DFT results

Calculations on Zn3Ga2 [P-3m1, trigonal] with PBEsol yield a formation energy of 0.13 eV per atom. Calculations on WRuCoNi [Pmmm] (+3% biaxial strain in the (001) plane, other dimensions held) with rev-vdW-DF2 yield a magnetic moment of 0.18 μB per atom. With r2SCAN, we obtain for Cs2LiRhCl6 [P-3m1, trigonal] (remark: doubtful) an electron effective mass of 2.07 electron masses. With r2SCAN, we obtain for Ag3VS2Se2 [Cmm2, orthorhombic] a hole mass (harmonic mean over directions) of 0.705 m_e. With rVV10, we obtain for BiTeF [P3m1] (+0.8% uniaxial strain along [11-20]) a lowest optical phonon at the zone centre (negative if imaginary) of 75.08 cm⁻¹. With r2SCAN, we obtain for sodium zinc arsenate (NaZnAsO4) [I-4, tetragonal] (+1% uniaxial strain along [100]) a lowest optical phonon at the zone centre (negative if imaginary) of 107.6 cm⁻¹, a mean electronic relative permittivity of 2.757 and a long-wavelength refractive index (mean over directions) of 1.661. With PBEsol, we obtain for Pt2CuIn [I4/mmm] an elastic Debye temperature of 270.9 K. With r2SCAN, we obtain for KAs [Cmcm, orthorhombic] a volume of 31.8 Å³ per atom. As measured, KAs (P212121) has a volume of 31.13 Å³/atom (293 K, diffraction).